Formula	Space group	System	Theory	Remark	Result	experiment
BaLi<sub>2</sub>SiTe<sub>4</sub>	I-42m, #121	neutral Si<sub>Li</sub> defect, 32-atom supercell	GGA-PBEsol	-	computed widest band gap in the vicinity of the Fermi level 0.691 eV; computed HOMO-LUMO gap 0.000 eV	-
Bi<sub>5</sub>SbS<sub>4</sub>Te<sub>5</sub>	P1, #1	-	HSE06+D3(BJ)	-	computed widest band gap in the vicinity of the Fermi level 0.941 eV; computed HOMO-LUMO gap 0.941 eV	-
In3AlO6	R-3	-	DD-r2SCANH	-	computed widest band gap in the vicinity of the Fermi level 4.198 eV; computed HOMO-LUMO gap 4.198 eV	-
IrP<sub>2</sub> (iridium diphosphide)	P2<sub>1</sub>/c, #14	Sb<sub>P</sub> defect (site 2 of 2), Sb doping level: 3.12%	r²SCAN	-	computed widest band gap in the vicinity of the Fermi level 0.652 eV; computed HOMO-LUMO gap 0.652 eV	undoped IrP2 (arsenopyrite, P21/c): optical gap = 1.1 eV (single crystal, 295 K, contains 0.24 wt% Sn and 0.006 wt% Cu, optical absorption)
silver copper vanadium selenide AgCu<sub>2</sub>VSe<sub>4</sub>	P-42m, #111	neutral Ag<sub>V</sub> defect, 32-atom supercell	r2SCAN+rVV10	doubtful: the moment doesn't fit the electron count, so bands are partly filled on this k-mesh	computed widest band gap in the vicinity of the Fermi level 0.589 eV; computed HOMO-LUMO gap 0.000 eV	-
Ga<sub>2</sub>In<sub>6</sub>TeSe<sub>7</sub>	-	Si<sub>In</sub> defect (site 3 of 6) in a sheet, substituted fraction x = 1/12	HSE	-	computed widest band gap in the vicinity of the Fermi level 1.914 eV; computed HOMO-LUMO gap 0.000 eV	-
scheelite-type CaMoO4	I41/a	Ge substituting for O, 1 in 16	HSE03	-	computed widest band gap in the vicinity of the Fermi level 2.068 eV; computed HOMO-LUMO gap 1.224 eV	undoped CaMoO4 (tetragonal scheelite, I41/a): band gap = 3.79 eV (powder, UV-vis diffuse reflectance)
scandium indium aluminum nitride Sc<sub>2</sub>InAlN<sub>4</sub>	P4/mmm, #123	neutral V<sub>Sc</sub> defect, 32-atom supercell	HISS	doubtful: the moment doesn't fit the electron count, so bands are partly filled on this k-mesh	computed widest band gap in the vicinity of the Fermi level 0.761 eV; computed HOMO-LUMO gap 0.000 eV; total spin moment per cell 2.5 Bohr magnetons; maximum local spin moment 0.696 Bohr magnetons	-
cadmium zinc oxide CdZn<sub>7</sub>O<sub>8</sub>	Amm2, #38	In<sub>Zn</sub> defect (site 1 of 4), substituted fraction x = 1/14	GGA-PBEsol	-	computed widest band gap in the vicinity of the Fermi level 0.303 eV; computed HOMO-LUMO gap 0.000 eV	-
Ga6Al2NP7	R3m	-	HSE	-	computed widest band gap in the vicinity of the Fermi level 0.485 eV; computed HOMO-LUMO gap 0.485 eV	-
Sr<sub>3</sub>NBi	Pm-3m, #221	P<sub>N</sub> defect, substituted fraction x = 1/7	GW (G0W0@r2SCAN)	-	computed widest band gap in the vicinity of the Fermi level 0.535 eV; computed HOMO-LUMO gap 0.535 eV	undoped Sr3NBi (Pm-3m): band gap = 0.89 eV (powder, diffuse reflectance)
Si2Te	-	sheet	HISS	-	computed widest band gap in the vicinity of the Fermi level 0.534 eV; computed HOMO-LUMO gap 0.534 eV	-
AlP (aluminium phosphide)	P4<sub>2</sub>/mnm, #136	S<sub>P</sub> defect, substituted fraction x = 1/32	HSE	-	computed widest band gap in the vicinity of the Fermi level 2.401 eV; computed HOMO-LUMO gap 0.000 eV	undoped AlP (F-43m): band gap = 2.45 eV (300 K)
FeSi-type RuSi	P213	-	ωB97X	-	computed widest band gap in the vicinity of the Fermi level 4.903 eV; computed HOMO-LUMO gap 4.903 eV	band gap = 0.26 eV (electrical transport)
ZrSiO4	I41/amd	-	r2SCAN0	-	computed widest band gap in the vicinity of the Fermi level 7.617 eV; computed HOMO-LUMO gap 7.617 eV	band gap = 6.5 eV (body-centred tetragonal, approximate experimental value)
wolframite-type GaTaO4	P2/c	Re substituting for Ta, 1 in 4	HSE	-	computed widest band gap in the vicinity of the Fermi level 1.883 eV; computed HOMO-LUMO gap 1.883 eV; total spin moment per cell 2 Bohr magnetons; maximum local spin moment 1.053 Bohr magnetons	undoped GaTaO4 (P2/c): band gap = 4.61 eV (powder, diffuse reflectance)
InAsS<sub>3</sub>	-	neutral As<sub>S</sub> defect (next to 2 As and 1 In) in a sheet, 20-atom supercell	HSE	-	computed widest band gap in the vicinity of the Fermi level 1.556 eV; computed HOMO-LUMO gap 0.000 eV	-
Cu<sub>3</sub>AsS<sub>4</sub>	Pmn2<sub>1</sub>, #31	-	HSEsol+SOC	doubtful	computed widest band gap in the vicinity of the Fermi level 1.277 eV	band gap = 1.28 eV (enargite)
InNaSi<sub>2</sub>O<sub>6</sub> clinopyroxene	-	Al<sub>Si</sub> defect, substituted fraction x = 1/8	HSE	-	computed widest band gap in the vicinity of the Fermi level 3.412 eV; computed HOMO-LUMO gap 2.057 eV; total spin moment per cell 1 Bohr magnetons; maximum local spin moment 0.770 Bohr magnetons	-
francium manganese oxide Fr<sub>3</sub>MnO<sub>4</sub>	Imm2, #44	-	HSE	doubtful: the cell isn't fully relaxed	computed widest band gap in the vicinity of the Fermi level 3.386 eV; computed HOMO-LUMO gap 3.386 eV; maximum local spin moment 1.652 Bohr magnetons	-
AlGa<sub>3</sub>PAs<sub>3</sub>	P3m1, #156	-	LDA	-	computed widest band gap in the vicinity of the Fermi level 0.835 eV; computed HOMO-LUMO gap 0.835 eV	-
SnGe<sub>2</sub>As<sub>4</sub>	P-42m, #111	-	r²SCAN	-	computed widest band gap in the vicinity of the Fermi level 0.315 eV; computed HOMO-LUMO gap 0.315 eV	-
HgCd<sub>7</sub>S<sub>7</sub>Se	Cm, #8	neutral Cd<sub>i</sub> defect, 32-atom supercell	HSE	-	computed widest band gap in the vicinity of the Fermi level 0.838 eV; computed HOMO-LUMO gap 0.838 eV	-
Al<sub>3</sub>InP<sub>2</sub>Sb<sub>2</sub>	P3m1, #156	-	SCAN	-	computed widest band gap in the vicinity of the Fermi level 0.615 eV; computed HOMO-LUMO gap 0.615 eV	-